Q: What does r²SCAN give for a (11-20)-oriented Mg2OsCu3 surface (R-3m)?
A: The work function is 4.38 eV.

Task: estimate the HSE result for In2GeS (I-42d).
Answer: calculated least direct gap 0.68 eV and calculated band gap with spin-orbit coupling 0.66 eV

Q: What does G0W0@r2SCAN give for AgZn2AlTe4 (I-4)?
A: The calculated band gap by G0W0 is 2.13 eV.

Q: What does r²SCAN give for Sc4In2O9 (P-3c1)?
A: The depth of the self-trapped hole's level is 1.37 eV and the hole self-trapping energy is 0.41 eV.

Q: What does r²SCAN give for ScMn4P2 (P4_2/mnm)?
A: The shear modulus is 79 GPa and the Young's modulus is 187 GPa.

Q: What does r²SCAN give for ThSiTe (I4/mmm)?
A: The density is 7.98 g/cm³, the energy above competing phases is 32 meV/atom, the cohesive energy is 5.30 eV/atom and the states at Fermi level is 0.20 per eV per atom.
Measurements on ThSiTe (tetragonal, P4/nmm) find a density of 7.97 g/cm³ (powder, directly measured).

Q: What does r²SCAN give for a (010)-oriented FeNiCuGe2 surface (Pmma)?
A: The surface energy is 1.43 J/m2.

Task: estimate the r²SCAN result for the (001) surface of Hf2Zr3N4 (C2/m).
Answer: surface energy 2.16 J/m2

Task: estimate the r2SCAN+rVV10 result for Gd3RuO7 (Cmcm) (remark: the magnetic order is undecided).
Answer: largest atomic moment 6.87 μB, magnetisation 0.33 T and lead of parallel spins over the best other order -8 meV per magnetic atom

Task: estimate the r²SCAN result for a (11-20)-oriented Zr6N surface (P-3m1).
Answer: surface energy 1.85 J/m2

Q: What does r²SCAN give for Ca2Nb3O8 (C2/m)?
A: The elongation of the equilibrium shape is 1.17, the flatness of the equilibrium shape is 1.25, the share of the equilibrium shape on its main form of face is 40 %, the mean surface energy of the equilibrium shape is 0.81 J/m², the formation energy of a 5 nm particle is -2.887 eV per atom and the sphericity of the equilibrium shape is 0.916.

Task: estimate the r²SCAN result for Fe3Ni4 (I4/mmm).
Answer: density 8.62 g/cm³, energy above competing phases 61 meV/atom, cohesive energy 4.71 eV/atom and states at Fermi level 0.74 per eV per atom

Task: estimate the GGA-PBEsol result for Sr5Sn3 (I4/mcm).
Answer: calculated band gap 0.00 eV

Task: estimate the r²SCAN result for YMgGa (P-62m).
Answer: bulk modulus 64 GPa

Task: estimate the r²SCAN result for HfTiInC (P-3m1).
Answer: net magnetic moment 0.00 μB/atom

Task: estimate the r2SCAN, against HSE06's band edges result for Sr on La's site in La2MgO2Se2 (P-4m2).
Answer: defect's acceptor level, above the valence-band top 0.51 eV and defect's deepest level, from the nearer band edge 0.51 eV

Task: estimate the r2SCAN, averaged at 300 K, over all directions result for TbCl2F (C2/c).
Answer: mean hole mass 2.07 mₑ

Task: estimate the HSE result for CaMg2Sb2 (P-3m1).
Answer: calculated least direct gap 2.08 eV and calculated band gap with spin-orbit coupling 1.15 eV

Task: estimate the r²SCAN result for rock-salt HfN (Fm-3m).
Answer: surface energy of the lowest termination of the easiest face 1.61 J/m² and work function of the lowest termination of the easiest face 2.10 eV

Q: What does r²SCAN give for a (103)-oriented V32N3 surface (P2/m)?
A: The surface energy is 2.89 J/m2.

Q: What does DFT-LDA give for a (131)-oriented Zr3ZnO surface (Cmcm)?
A: The surface energy is 1.97 J/m2.

Task: estimate the r2SCAN+rVV10 result for Mg7TeBr12 (R-3).
Answer: net magnetic moment 0.00 μB/atom

Q: What does r2SCAN+rVV10 give for a (321)-oriented A15 V3Ir surface (Pm-3n)?
A: The surface energy is 3.72 J/m2.

Task: estimate the HSE result for Ba3Mn2O8 (R-3m).
Answer: calculated least direct gap 3.68 eV and calculated band gap with spin-orbit coupling 3.64 eV

Q: What does r²SCAN give for Ba2ZnMoO6 (R-3m)?
A: The electron self-trapping energy is 0.49 eV and the depth of the self-trapped electron's level is 1.27 eV.

Task: estimate the r²SCAN result for Cu4Ag (I4/m).
Answer: formation energy 0.09 eV/atom

Task: estimate the HSE result for ordered ZnSe0.8S0.2 (I-4).
Answer: calculated least direct gap 2.64 eV
When ZnSe0.8S0.2 (P63mc) is measured, the band gap is 2.84 eV (nanostructure, UV-vis absorption edge).

Task: estimate the GGA-PBEsol result for Hf2TaC2 (C2/c).
Answer: volume 14.0 Å³/atom

Task: estimate the r²SCAN result for a (20-21)-oriented YPd6Si4 surface (P-6m2).
Answer: adsorption energy of H by r2SCAN -0.62 eV, adsorption energy of S by r2SCAN -1.811 eV and adsorption energy of H less that of S by r2SCAN 1.19 eV

Task: estimate the G0W0@r2SCAN (with r2SCAN's spin-orbit coupling added) result for BiOS (Cmce).
Answer: calculated least direct gap by G0W0 with spin-orbit coupling 0.74 eV and calculated excess of the least direct gap over the band gap by G0W0 with spin-orbit coupling 0.12 eV

Task: estimate the r²SCAN result for MgNb3Ru4 (Im-3m).
Answer: net magnetic moment 0.00 μB/atom

Task: estimate the r2SCAN, by a search for non-collinear orders result for MnWN2 (Pbcm).
Answer: net moment with spins free to turn 0.00 μB per formula unit